Computed values

tetragonal Eu2CrGa8 (P4/mmm)
functional: PBE+U
largest spin moment on one atom: 6.670 μB

rhombohedral Li2MnNb3O8 (R3m)
functional: hybrid DFT (HSE06)
largest spin moment on one atom: 4.362 μB

cubic VFeNi6 (Fm-3m)
functional: DFT-PBE
largest spin moment on one atom: 3.097 μB

LiSrNiF6 (P-31c)
functional: DFT (r2SCAN)
largest spin moment on one atom: 2.220 μB

triclinic Li4MnFe3O8 (P-1)
functional: DFT (r2SCAN)
largest spin moment on one atom: 4.090 μB

rutile NiF2 (P42/mnm)
functional: LDA+U
largest spin moment on one atom: 1.739 μB
measured: ordered moment 2 μB (tetragonal, for Ni, 23 K)

monoclinic Li3MgV8O16 (Cm)
functional: DFT (r2SCAN)
largest spin moment on one atom: 1.890 μB

MgCr2Ni4Ge6 (Cmmm)
functional: DFT-PBE
largest spin moment on one atom: 1.870 μB

hexagonal Gd2O3 (P-3m1), +1% biaxial strain in the (0001) plane
functional: LDA (VWN)
largest spin moment on one atom: 6.875 μB

CrPS4 (C2/m), -2.25% biaxial strain in the (001) plane
functional: DFT (r2SCAN)
largest spin moment on one atom: 2.735 μB
measured: unstrained CrPS4 (C2/m): ordered moment 2.8 μB (for Cr, 3 K, neutron powder diffraction)

tetragonal BaRuO2Se (P4/mmm), at 15 GPa
functional: DFT-PBE
remark: doubtful
largest spin moment on one atom: 1.019 μB

triclinic Ca4Fe7Ni2O17 (P1)
functional: DFT (r2SCAN)
largest spin moment on one atom: 4.030 μB

trigonal TlCrS2O8 (P321)
functional: PBE+U
largest spin moment on one atom: 2.870 μB

tetragonal MnO2 (P42nm)
functional: mBJ
largest spin moment on one atom: 2.528 μB
measured: MnO2 (rutile, P42/mnm): ordered moment 2.34 μB (for Mn, neutron scattering)

trigonal YbMn2Sb2 (P-3m1)
functional: DFT-PBE
largest spin moment on one atom: 4.197 μB
measured: ordered moment 3.6 μB (for Mn, give or take 0.1, by neutron diffraction)

Ba2RuTaO6 (P4/mmm), +3% biaxial strain in the (001) plane
functional: hybrid DFT (HSE06)
largest spin moment on one atom: 0.788 μB